Simulation summary

compound, symmetry, case, expt., functional, remark, result
ordered CaTe0.8S0.2, Immm, -, -, r²SCAN + SOC, -, intrinsic conductivity per unit relaxation time (σ/τ) at T = 900 K 0.00024 ×10¹⁸ per Ω m s
CaZn2Ti2O7, Imm2, at 600 K, -, r²SCAN, -, "lattice thermal conductivity κL in the a direction 3.9 W/(m K); κL,b 2.5 W/(m K); LTC along the c-axis 2.9 W/(m K)"
LaCu4P3, P4/nmm, -, "volume 15.40 Å³/atom (90 K, diffraction)", r²SCAN, -, volume per atom 15 Å3/atom
Ba4Hf3O10, I4/mmm, -, -, r²SCAN, -, specific heat (300 K) 0.291 kJ/(kg K)
InB5O8(OH)2, C2, at 600 K, -, r²SCAN, -, phonon frequency below which 50% of the heat is carried 99 1/cm; phonon frequency below which 90% of the heat is carried 359 1/cm
LaPtAgAl2, P4/nmm, -, -, r²SCAN, -, phonon cutoff energy 38 meV
Ca2BiMnO6, Cmc21, at 300 K, -, r²SCAN+U, -, cubic anharmonic force as a percentage of the harmonic force at classical thermal displacements 16; percentage contribution of four-phonon processes to the scattering of heat-carrying phonons 11; percentage of κ_lat carried by phonon coherences 18
Ag3AsS3, R3c, electrons, -, r²SCAN + SOC, -, S at carrier concentration 1e+18 cm⁻³ and T = 600 K -642 μV/K; S at carrier concentration 1e+19 cm⁻³ and T = 600 K -444 μV/K; S at carrier concentration 1e+20 cm⁻³ and T = 600 K -255 μV/K; S at carrier concentration 1e+21 cm⁻³ and T = 600 K -96 μV/K
Sr5Ga2N4, Cmce, -, -, r²SCAN, -, "√⟨u_a²⟩ of N at 298 K 0.100 Å; N rms displacement from equilibrium along b, ⟨u_b²⟩^(1/2), at 298 K 0.086 Å; rms thermal displacement of N atoms parallel to c at 298 K 0.092 Å"
Cu3AsSe3S, Cm, -, -, r²SCAN + SOC, "The undoped crystal's own electrons and holes change the coefficient by 10 μV/K or more up to 10²¹ per cm³ at 300 K, up to 10²¹ at 600 K and up to 10²¹ at 900 K, and the second set's often at heavier doping and lower temperature too. Those values hang on the overlap, and on giving electrons and holes the same relaxation time. r2SCAN can close a real gap. HSE06 gives these bands no gap", intrinsic thermopower along the third most conductive direction at 300 K 45 μV/K; intrinsic thermopower along the third most conductive direction at 600 K 76 μV/K; intrinsic thermopower along the third most conductive direction at 900 K 94 μV/K
Li2ZnW2O8, P-1, -, -, r²SCAN, -, square root of the per-axis mean-square displacement (MSD) of Li at 0 K 0.086 Å; square root of the per-axis mean-square displacement (MSD) of Zn at 0 K 0.045 Å; square root of the per-axis mean-square displacement (MSD) of W at 0 K 0.028 Å; square root of the per-axis mean-square displacement (MSD) of O at 0 K 0.055 Å
NaTeF5, Pnma, -, -, r²SCAN, -, "strongest IR peak position 470 1/cm; absolute infrared intensity of the most intense band 288 km/mol; sum of IR intensities 1565 km/mol; ωLO,max 627 1/cm"